[HSE] Sr6Al2O (space group Fm-3m): lowest q = 0 optical phonon frequency ν_opt (minus sign if imaginary) = -39.47 cm-1
[GGA-PBEsol] Mg8SeTe7 (space group Pmm2), +3% uniaxial strain along [010]: mean atomic volume = 32.6 Å³/atom
[GGA-PBEsol] MnP-type MoAs, ε_[010] = +0.75%, uniaxial: mean atomic volume = 15.9 Å³/atom
[MACE-MPA-0 (machine-learned potential)] monoclinic ScHfFeGe2 (space group C2/m): lowest q = 0 optical phonon frequency ν_opt (minus sign if imaginary) = 62.95 cm-1
[LDA+U] tetragonal Cu2MnHfS4 (space group I-42m): net spin moment = 0.00 μB per atom
[HSE] rhombohedral MgHg2ZnTe4 (space group R3m), ordered R3m structure with 20% unlike-atom pairs: mean atomic volume = 33.3 Å³/atom
[r²SCAN] double perovskite Sr2AlNbO6: average electron effective mass = 0.94 m₀
[r²SCAN] orthorhombic Ca2Pt2Al (space group Immm), ε_[001] = -0.75%, uniaxial: mean atomic volume = 21.2 Å³/atom
[MACE-MPA-0 (machine-learned potential)] L10 NiFe, ε_[100] = +1.5%, uniaxial (remark: not the ground state): mean atomic volume = 11.5 Å³/atom; vs observed: unstrained NiFe (P4/mmm): volume 11.49 Å³/atom (diffraction)
[PET-OMat-S (machine-learned potential)] tetragonal Cd5S2Se3 (space group I4/mmm), -3.6% uniaxial deformation along [001], cell otherwise fixed: elastic strain energy = 11.62 meV per atom, uniaxial stress (+ tensile, − compressive) = -4.905 GPa
[r²SCAN] HfZrTaO6 (space group Cmcm): average DOS within approximately ±0.4 eV of the Fermi level = 0.540 states/eV per atom, configurational energy (I4mm ordering taken as zero) = 9.048 meV per atom
[N12] trigonal Hf5S3Se6Te (space group P3m1) (remark: doubtful: it includes the strain energy of another functional's geometry): formation enthalpy = -1.26 eV per atom
[PET-OMat-S (machine-learned potential)] orthorhombic CaLaPd2Si4 (space group Amm2) (remark: without LO-TO splitting): highest Γ-point phonon frequency = 366 cm-1
[r2SCAN+SOC] cubic TaPt3 (space group Fm-3m), using the TaCu3 cell parameters: average DOS within approximately ±0.2 eV of the Fermi level = 0.560 states/eV per atom, mean Fermi velocity ⟨vF⟩ = 4.956 10⁵ m/s
[PET-OMat-S (machine-learned potential)] tetragonal IrCoAl2 (space group P4/mmm), (001) plane strained biaxially by +2%: elastic strain energy = 11.09 meV per atom, average in-plane stress (tensile positive) = 6.863 GPa
[HSE] cubic TiTaNbCo (space group F-43m), using the TiTaMoCo cell parameters: calculated band gap = 0.00 eV
[r²SCAN] orthorhombic CsMg2Zn2As3 (space group Pmmm): calculated band gap = 1.11 eV
[r2SCAN-L] hexagonal Zr3Ti3Sn2Pb (space group P-62m): average DOS within approximately ±0.2 eV of the Fermi level = 0.656 states/eV per atom
[r²SCAN] orthorhombic NbCoGe (space group Pnma), ε_[001] = +0.75%, uniaxial: average DOS within approximately ±0.4 eV of the Fermi level = 0.541 states/eV per atom, elastic strain energy = 0.594 meV per atom, uniaxial stress (+ tensile, − compressive) = 1.891 GPa
[rVV10] C2H6Cl5TaTe (space group Cmc21): mean atomic volume = 17.3 Å³/atom; vs observed: volume 17.25 Å³/atom (100 K, diffraction)
[r²SCAN] rhombohedral Ga2Al5As2Sb5 (space group R3m): lattice parameter along the a axis = 4.263 Å, unit-cell edge length c = 73.19 Å, density = 4.469 g/cc, average nearest-neighbor distance = 2.577 Å
[optB88-vdW] orthorhombic CrMoPt2Ni12 (space group Cmmm): net spin moment = 0.07 μB per atom
[HSE] hexagonal Mg7Tl (space group P-6m2) (remark: doubtful: the k-mesh, or the interpolation on it, may be too coarse): average DOS within approximately ±0.2 eV of the Fermi level = 0.292 states/eV per atom
[r²SCAN] hexagonal Ti6Ge2Pt (space group P-62m): average DOS within approximately ±0.2 eV of the Fermi level = 0.886 states/eV per atom, GH = 67.19 GPa, isotropic Young's modulus in the Voigt–Reuss–Hill (VRH) scheme = 174.6 GPa, elastic tensor component C11 = 244.1 GPa, elastic tensor component C12 = 99.19 GPa, elastic tensor component C13 = 118.2 GPa